DFT results

With r2SCAN, we obtain for Ge3Si5 in Cmm2 (-0.8% uniaxial strain along [010]) a frequency of the lowest Γ-point optical mode (negative values denote imaginary frequencies) of 98.97 cm⁻¹.
With PET-MAD-S 1.6 (machine-learned potential), we obtain for B1 cadmium oxide (under an applied pressure of 4 GPa) a volume of 12.7 Å³/atom. In experiments on CdO (Fm-3m) at ambient pressure, the volume is 12.95 Å³/atom (diffraction).
With PBE, we obtain for an atomically thin sheet of NbS₄Ti (same cell size and shape as NbWS₄) an avg. NN distance rNN of 2.445 Å, a separation of the outermost nuclei along the surface normal of 3.117 Å and a ⟨d⟩ from the Ti site to its 6 NNs of 2.441 Å.
Calculations on zinc-blende cadmium sulfide (under an applied pressure of 2 GPa) with LDA+SOC yield an electron band mass of 0.10 m₀. As measured, CdS (P63mc) at ambient pressure has an electron mass of 0.2 m_e (at Γ).
Calculations on HfTiO4 in Pmc21 (+1.5% biaxial strain in the (100) plane, other dimensions held) with r2SCAN yield a frequency of the lowest Γ-point optical mode (negative values denote imaginary frequencies) of 29.42 cm⁻¹, a direction-averaged optical dielectric constant of 3.431 and a directionally averaged long-wavelength refractive index of 1.852. As measured, HfTiO4 (orthorhombic, Pbcn) has a refractive index of 2.08 (film, at 550 nm, as deposited, XPS Hf:Ti 0.48:0.52).
Calculations on Pt₃SSe₃Te₂ in P3m1 with LDA (remark: doubtful) yield an electronic density of states near the Fermi level (within about 0.2 eV) of 0.313 states/eV per atom.
With r2SCAN, we obtain for wurtzite InP in P63mc (+4.5% uniaxial strain along [0001]) a hole effective mass (harmonic mean over directions) of 0.164 m₀, a ΔE vs. the undeformed cell of 18.89 meV/atom and a uniaxial normal stress (compression negative) of 5.181 GPa. Experimentally, InP (P63mc) has a hole mass of 0.81 m_e (nanostructure, along c, magneto-photoluminescence up to 29 T).
With PBEsol, we obtain for Au₂NiSn₃ in R3̄c a bulk elastic modulus of 102 GPa.
With PW91, we obtain for CaP₄Pd₄Zr in C2/m (under biaxial strain of -1% in the (100) plane) an electronic density of states near the Fermi level (within about 0.2 eV) of 0.347 states/eV per atom.
Calculations on CuNaSe in P4/nmm (+1.2% uniaxial deformation along [110]) with RPBE yield a volume of 20.7 Å³/atom. Experiment gives unstrained CuNaSe (P4/nmm) a volume of 19.11 Å³/atom (diffraction).
Calculations on cubic K3Bi in Fm-3m with SevenNet-l3i5 (machine-learned potential) yield a volume of 41.6 Å³/atom. When K3Bi (P63/mmc) is measured, the volume is 45.17 Å³/atom (diffraction).
Calculations on ordered Ga₀.₇₅Al₀.₂₅As₀.₅Sb₀.₅ in R3m (under biaxial strain of +0.75% in the (0001) plane) with PBE yield a ΔE vs. the undeformed cell of 0.976 meV/atom and a half-trace of the in-plane stress tensor (compression negative) of 0.840 GPa.
With r2SCAN, we obtain for HfO₆TiZr in P3m1 a theoretical bandgap of 2.30 eV.
Calculations on Ca₄OPSb in Cmcm (ordered Amm2 structure with 78% unlike-atom pairs) with PBEsol yield a volume of 23.2 Å³/atom.
Calculations on AlLi₃SrTe₄ in P4̄3m with SevenNet-0+D3(BJ) (machine-learned potential) yield a ΔEf of -0.75 eV/atom.
With PET-MAD-S 1.6 (machine-learned potential), we obtain for Bi₂Cd in I4₁22 a ΔEf of 0.05 eV/atom.
Calculations on PbCd5Se6 in P3m1 (+1.2% biaxial strain in the (0001) plane) with PBE yield a ΔE vs. the undeformed cell of 1.568 meV/atom and a half-trace of the in-plane stress tensor (compression negative) of 0.767 GPa.
With GFN1-xTB (tight binding), we obtain for C₃Si₇ in R3m (under biaxial strain of -1.5% in the (0001) plane) a theoretical bandgap of 0.00 eV.
With SevenNet-l3i5+D3(BJ) (machine-learned potential), we obtain for orthorhombic tridymite (silica) in C222₁ (+1.6% uniaxial deformation along [100]) a volume of 15.0 Å³/atom. In the lab, unstrained SiO2 (C2221) shows a volume of 15.08 Å³/atom (diffraction).
With r2SCAN, we obtain for Hf₂O₈SiZr in Cmmm (same cell size and shape as Hf₂ZrTiO₈) an electron band mass of 1.01 m₀.
With rev-vdW-DF2, we obtain for ordered W₀.₅Mo₀.₅S₀.₅Se₁.₅ in P3m1 a theoretical direct band gap of 0.975 eV.
Calculations on Ga5BAs6 in P3m1 with GFN1-xTB (tight binding) yield a bulk elastic modulus of 66 GPa.
Calculations on Ti2Nb2VN5 in I4mm (-2% biaxial strain in the (100) plane) with PBEsol (remark: doubtful) yield a ΔE vs. the undeformed cell of 13.49 meV/atom.
Calculations on cubic diamond (carbon) (-1.5% uniaxial deformation along [110]) with r2SCAN yield a ΔE vs. the undeformed cell of 4.869 meV/atom and a uniaxial normal stress (compression negative) of -18.72 GPa.
With SevenNet-0 (machine-learned potential), we obtain for CuZnSn2O6 in R3 a ΔEf of -1.32 eV/atom.
Calculations on ordered AlP₀.₅As₀.₅ in P4̄m2 with PBE yield a density of 2.996 g/cm³, an avg. NN distance rNN of 2.418 Å, an a-axis length of 3.971 Å, a c lattice constant of 5.618 Å and a ⟨d⟩ from the Al site to its 4 NNs of 2.433 Å.
With PBEsol, we obtain for Cu₃Mn₂ in I4/mmm (uniaxial strain ∥ [100]: +1%, transverse dimensions constant) a magnetic moment of 1.48 μ_B/atom.
Calculations on magnesium oxide with GW (G0W0@PBE) yield a theoretical bandgap of 7.65 eV. In experiments on it, the band gap is 7.8 eV (rock-salt, approximate).
With HSE06@PBE, we obtain for ordered W₀.₇₅Mo₀.₂₅SSe in Pm a theoretical bandgap of 1.19 eV.
With PBE, we obtain for ordered NiSi₀.₇₅Ge₀.₂₅ in Pm an a-axis length of 5.211 Å, a lattice constant b of 3.409 Å, a c lattice constant of 5.677 Å, a density of 6.450 g/cm³, an avg. NN distance rNN of 2.303 Å and a ∠(a, c) of the conventional cell of 90.06 °.
With PBEsol, we obtain for CoCuSn₂ in P3̄m1 (under biaxial strain of -1.6% in the (112̄0) plane) an electronic density of states near the Fermi level (within about 0.2 eV) of 0.611 states/eV per atom, a mean magnitude of the group velocity on the Fermi surface of 5.657 10⁵ m/s and a ΔE vs. the undeformed cell of 5.024 meV/atom.
With MACE-MPA-0 (machine-learned potential), we obtain for Ge₄Ni₃Pt in Pm (under biaxial strain of +1.5% in the (100) plane) a ΔE vs. the undeformed cell of 1.977 meV/atom and a half-trace of the in-plane stress tensor (compression negative) of 1.428 GPa.